At the DFT-PBEsol level, Mn5In intermetallic (Cmmm) (-2% [010] uniaxial strain) shows a lattice parameter a of 3.861 angstrom, a lattice parameter b of 9.877 angstrom, a cell length c of 3.850 angstrom, a mass density of 8.811 g/cm³, a ⟨dNN⟩ of 2.411 angstrom and a distance from manganese to the closest atom in its first coordination shell of 2.279 angstrom.
According to rev-vdW-DF2, CrAs2Se6 (R3) ((0001) biaxial strain, ε = +1.6%) has a lattice parameter a of 6.461 angstrom, a cell length c of 19.78 angstrom, a mass density of 4.707 g/cm³, a ⟨dNN⟩ of 2.424 angstrom, a distance from arsenic to the closest atom in its first coordination shell of 2.408 angstrom and a longest As–neighbour distance in the first coordination sphere of 2.428 angstrom.
According to DFT-HSE06, In2TiF6 (P-3m1) has a lattice parameter a of 5.998 angstrom, a cell length c of 4.880 angstrom, a mass density of 4.276 g/cm³, a ⟨dNN⟩ of 2.084 angstrom, a distance from fluorine to the closest atom in its first coordination shell of 1.876 angstrom and a longest F–neighbour distance in the first coordination sphere of 1.876 angstrom.
At the DFT-PBEsol level, In5Sn2 intermetallic (C2/m) shows a lattice parameter a of 10.79 angstrom, a lattice parameter b of 4.749 angstrom, a cell length c of 7.119 angstrom, a mass density of 7.435 g/cm³, a ⟨dNN⟩ of 3.254 angstrom and a conventional unit-cell parameter β of 96.29 °.
According to DFT-r2SCAN, MoW5Ir4Ni2 (Cm) (+1.2% biaxial strain in the (001) plane) has a lattice parameter a of 27.03 angstrom, a lattice parameter b of 2.787 angstrom, a cell length c of 4.725 angstrom, a mass density of 18.04 g/cm³, a ⟨dNN⟩ of 2.689 angstrom and a distance from nickel to the closest atom in its first coordination shell of 2.633 angstrom.
According to DFT-r2SCAN, CrFe3 intermetallic (Pm-3n) (remark: doubtful) has a lattice parameter a of 4.598 angstrom, a mass density of 7.498 g/cm³ and a ⟨dNN⟩ of 2.367 angstrom.
According to DFT-r2SCAN, CoAgAl2 intermetallic (Fm-3m) (at p = 2.5 GPa) has a lattice parameter a of 5.979 angstrom, a mass density of 6.861 g/cm³, a ⟨dNN⟩ of 2.589 angstrom, a distance from aluminum to the closest atom in its first coordination shell of 2.589 angstrom, a longest Al–neighbour distance in the first coordination sphere of 2.589 angstrom and a ΔV/V0 of -1.595 %.
According to DFT-PBEsol, Rh2Co3 intermetallic (Fmmm) (at p = 10 GPa) has a lattice parameter a of 2.624 angstrom, a lattice parameter b of 4.281 angstrom, a cell length c of 20.77 angstrom, a mass density of 10.89 g/cm³, a ⟨dNN⟩ of 2.396 angstrom and a distance from cobalt to the closest atom in its first coordination shell of 2.334 angstrom.
According to DFT-PBEsol, molybdenum manganese gallium selenide (Mo4MnGaSe8) (F-43m) ((111) biaxial strain, ε = -3%) has a lattice parameter a of 10.34 angstrom, a mass density of 6.870 g/cm³, a ⟨dNN⟩ of 2.351 angstrom, a distance from molybdenum to the closest atom in its first coordination shell of 2.406 angstrom, a longest Mo–neighbour distance in the first coordination sphere of 2.421 angstrom and a lattice strain Δd/d0 of the (111) planes of 3.261 %.
At the DFT-r2SCAN level, Al4Se4TeS (Pmm2) ((100) biaxial strain, ε = +3%) shows a lattice parameter a of 7.072 angstrom, a lattice parameter b of 7.353 angstrom, a cell length c of 11.34 angstrom, a mass density of 3.285 g/cm³, a ⟨dNN⟩ of 2.385 angstrom and a distance from aluminum to the closest atom in its first coordination shell of 2.215 angstrom.
Measurements on unstrained K2GeF6 (P-3m1) find a = 5.62, c = 4.65 Å (Debye-Scherrer X-ray powder diffraction) and a density of 3.32 g/cm³. According to DFT-PBEsol, K2GeF6 (P-3m1) ((0001) biaxial strain, ε = +1.2%) has a lattice parameter a of 5.696 angstrom, a cell length c of 4.613 angstrom, a mass density of 3.393 g/cm³, a ⟨dNN⟩ of 2.053 angstrom, a distance from fluorine to the closest atom in its first coordination shell of 1.822 angstrom and a longest F–neighbour distance in the first coordination sphere of 1.822 angstrom.
According to DFT-r2SCAN, lanthanum yttrium antimonide (La5Y3Sb8) (R-3m) ((0001) biaxial strain, ε = +2.25%) has a lattice parameter a of 9.305 angstrom, a cell length c of 21.80 angstrom, a mass density of 5.897 g/cm³, a ⟨dNN⟩ of 3.216 angstrom, a distance from lanthanum to the closest atom in its first coordination shell of 3.241 angstrom and a longest La–neighbour distance in the first coordination sphere of 3.298 angstrom.